Q: What does DFT (r2SCAN) give for Mn2FeSnN [P4/mmm]?
A: The zz component of the Mn electric-field-gradient tensor in its principal axis system is -5.82 ×10²¹ V/m², the (Vxx − Vyy)/Vzz at the Mn site is 0.54, the Mn quadrupolar coupling magnitude is 46.4 MHz, the highest Mn NQR frequency is 13.2 MHz, the zz component of the Fe electric-field-gradient tensor in its principal axis system is 4.81 ×10²¹ V/m² and the (Vxx − Vyy)/Vzz at the Fe site is 0.05.

Q: What does DFT (r2SCAN) give for CsMnO4 [Pnma]?
A: The volume is 19.1 A^3/atom.
Experiment gives CsMnO4 (Pnma) a volume of 19.32 Å³/atom (diffraction).